Calculated properties

Heusler VCo2Ga, Ni_Co center, 1-in-16 replacement | PBEsol | density of electronic states g(E) within roughly 0.4 eV on either side of the Fermi level 0.780 states/eV per atom | degree of spin polarisation around E_F 30.43 % | total spin moment m_s of the cell 15.87 μ_B | largest local spin magnetic moment μ_spin 0.961 μ_B
rhombohedral Mn3Co3Si2 in R3m, rhombohedral, (11-20) facet, 9.8 Å thick | PBEsol (remark: doubtful: the cells may be in different spin or electronic states, so their differences needn't come from the stated change) | workfunction 4.85 eV
tetragonal RbKCaH4 in I4mm, tetragonal, V_H⁰ center (site 3 of 3), 35-atom supercell, elemental reference states | r²SCAN | E_form 1.35 eV
orthorhombic Sr2Au in Pnnm, orthorhombic | PBEsol (remark: without LO-TO splitting) | ω_max(Γ) 131 cm-1
ScIrAl2, (001) film, about 14 Å thick (on the ordered crystal's own axes) | rev-vdW-DF2 | workfunction 4.17 eV
tetragonal Cd5Se4Te in I-4, tetragonal | BEEF-vdW | calculated largest energy gap near the Fermi level 0.607 eV | calculated electronic gap between occupied and empty levels 0.607 eV [lab value: CdSe0.8Te0.2 (alloy, P63mc): band gap = 1.56 eV (film, optical absorption)]
rhombohedral sodium tungstate in R-3, rhombohedral | PBEsol | average volume per atom 18.5 Å3/atom [lab value: Na2WO4 (Fd-3m): volume = 13.59 Å³/atom (298 K, diffraction)]
rhombohedral Au3In3Sb in R-3, rhombohedral | r2SCAN+D3(BJ)-ATM | density of electronic states g(E) within roughly 0.4 eV on either side of the Fermi level 0.366 states/eV per atom
tetragonal CaZrMn4Si4 in P4/mmm, tetragonal, Pb_Si center (site 2 of 2), 1-in-16 replacement | r²SCAN | density of electronic states g(E) within roughly 0.4 eV on either side of the Fermi level 0.471 states/eV per atom | total spin moment m_s of the cell 36.91 μ_B | largest local spin magnetic moment μ_spin 2.661 μ_B
trigonal calcium digermanide in P-3m1, trigonal, Sr_Ca center (7-fold site), 1-in-12 replacement | HSE06 | energy of substitution 0.01 eV
monoclinic Rb2ThCl2I4 in C2/m, monoclinic | PBEsol | calculated largest energy gap near the Fermi level 3.206 eV | calculated electronic gap between occupied and empty levels 3.206 eV
hexagonal HfCoAl in P-62m, hexagonal, (10-10) facet, 17.7 Å thick | SCAN+rVV10 | density of electronic states g(E) within roughly 0.2 eV on either side of the Fermi level 0.763 states/eV per atom
monoclinic CaCu12 in C2/m, monoclinic | PBEsol | density of electronic states g(E) within roughly 0.4 eV on either side of the Fermi level 0.317 states/eV per atom
La6PtSe5 in C2/m, Hf substituting for La (site 1 of 2), 1 in 18 | r²SCAN | energy of substitution 2.66 eV
rhombohedral SnGe4Si9 in R3m, rhombohedral | GFN1-xTB (tight binding) | density of electronic states g(E) within roughly 0.4 eV on either side of the Fermi level 0.120 states/eV per atom
triclinic NiPd5Sn8 in P1, triclinic | r²SCAN | average volume per atom 20.1 Å3/atom
ScNb2B4 in Immm | optB88-vdW (remark: doubtful: it includes the strain energy of another functional's geometry) | formation energy -0.80 eV/atom
triclinic Sn2SSe3 in P-1, triclinic, two-dimensional crystal, thickness of 2 layers | rev-vdW-DF2 | IP 6.24 eV
trigonal WTiMo2S8 in P3m1, trigonal, V_S⁰ center (site 7 of 8), 36-atom supercell, elemental reference states | r2SCAN+D3(BJ) | E_form 3.43 eV
monoclinic Ga6AlN2P5 in Cm, monoclinic, Sn_Ga center (site 3 of 6), 1-in-12 replacement | PBEsol | calculated largest energy gap near the Fermi level 0.821 eV | calculated electronic gap between occupied and empty levels 0.000 eV
cubic CaLaZnIn in F-43m, cubic | PET-OMAD-S (machine-learned potential) | formation energy -0.43 eV/atom
monoclinic CuGe2P3 in Cc, monoclinic, (010) facet, 17.0 Å thick | PBEsol+D3(BJ) (remark: doubtful) | workfunction 4.82 eV
monoclinic HZn2BO4 in P21, monoclinic | DD-r2SCANH | calculated largest energy gap near the Fermi level 7.110 eV | calculated electronic gap between occupied and empty levels 7.110 eV [lab value: band gap = 5.33 eV (powder, 295 K, diffuse reflectance)]
triclinic SnGe5S3Te3 in P1, triclinic, Li_Ge center (site 3 of 5), 1-in-10 replacement | PBEsol | energy of substitution -1.60 eV
trigonal Y3Ni2AuIn3 in P31m, trigonal | r2SCAN+SOC | density of electronic states g(E) within roughly 0.4 eV on either side of the Fermi level 0.597 states/eV per atom
tetragonal ZrNi8 in I4/mmm, tetragonal | EAM (force field) | average volume per atom 11.6 Å3/atom
triclinic Cu3Nb2O8 in P-1, triclinic, (001) facet, 17.3 Å thick | HSE06 (remark: not the ground state) | γ_surf 0.84 J m-2
La2Zn3GaGe4 in C222 | r²SCAN | density of electronic states g(E) within roughly 0.4 eV on either side of the Fermi level 0.306 states/eV per atom
cubic TaMn2Ga in Fm-3m, cubic, Nb_Ta center, 1-in-8 replacement | PET-OMat-S (machine-learned potential) | energy of substitution 0.15 eV
cubic LiRh4GaO8 in F-43m, cubic, Rh_Ga⁰ center, 56 atoms per supercell | TASK | total spin moment m_s of the cell 2 μ_B | largest local spin magnetic moment μ_spin 1.907 μ_B
triclinic In3Ga5Se4S4 in P1, triclinic, O_i⁰ center, 32 atoms per supercell | r2SCAN+D3(BJ) | maximum host-atom displacement 0.462 Å
Mg4NiCu2 in R-3m | LDA (remark: doubtful: it includes the strain energy of another functional's geometry) | formation energy -0.05 eV/atom